Simulation summary

Ag2GaAlS4 (Ama2, No. 40)
functional: r2SCAN+rVV10
volume: 21.2 Å³/atom

ordered YMg1.5Cd2.5 (Amm2, No. 38)
functional: PET-MAD-S 1.6 (machine-learned potential)
volume: 24.2 Å³/atom

palladium (Fd-3m, No. 227)
functional: CHGNet 0.3.0 (machine-learned potential)
volume: 16.5 Å³/atom
observed: Pd (Fm-3m): volume 14.75 Å³/atom (diffraction)

yttrium scandate (P2/m, No. 10)
functional: DFT (PBE)
volume: 12.6 Å³/atom